Computed values

compound & space group & system & observed & theory & remark & result \\
\hline
TiNbVW & F-43m, No. 216 & at 1.5 GPa & - & HSE06 hybrid DFT & without LO-TO splitting & highest zone-center phonon frequency 231 cm⁻¹ \\
Cd2Zn2Se3Te & C2, No. 5 & - & - & Stillinger-Weber (force field) & - & lowest optical phonon at the zone centre (negative if imaginary) 97.73 cm⁻¹ \\
TaCu5 & P4/mmm, No. 123 & - & - & r²SCAN+SOC & - & density of states within about 0.2 eV of the Fermi level 0.494 states/eV per atom \\
In3NP2 & Imm2 & - & - & DFT (PBEsol) & without LO-TO splitting & highest zone-center phonon frequency 503 cm⁻¹ \\
MgPb2SSe2 & P-3m1, No. 164 & - & - & AM05 & - & theoretical smallest direct gap 0.590 eV \\
MgSe2 & R-3m & +2.4% biaxial strain in the (0001) plane & - & HSE06 hybrid DFT & - & volume 25.8 Å³ per atom \\
2H-CuAlO2 & P6_3/mmc, No. 194 & - & volume 9.99 Å³/atom (diffraction) & WC & - & volume 10.0 Å³ per atom \\
CrNi5 & P4/mmm & - & - & r²SCAN+rVV10 & - & density of states within about 0.2 eV of the Fermi level 1.139 states/eV per atom; spin polarisation near the Fermi level -37.26 %; largest spin moment on one atom 0.828 μB \\
Fe2CuAl3 & P4/mmm, No. 123 & - & - & TM & doubtful: it includes the strain energy of another functional's geometry & formation energy -0.30 eV per atom \\
AgNi7 & P4/mmm, No. 123 & - & - & DFT (PBEsol) & - & elastic constant C13 170.7 GPa; elastic constant C33 258.8 GPa; elastic constant C44 117.0 GPa; largest spin moment on one atom 0.663 μB; Poisson's ratio (Hill average) 0.315; longitudinal speed of sound in a polycrystal 5.780 km/s \\
YZn3Ga4 & P4/mmm & - & - & PET-OMat-S (machine-learned potential) & - & volume 18.7 Å³ per atom \\
Cd4SnTe5 & Immm & - & - & rVV10 & doubtful: it includes the strain energy of another functional's geometry & formation energy -0.28 eV per atom \\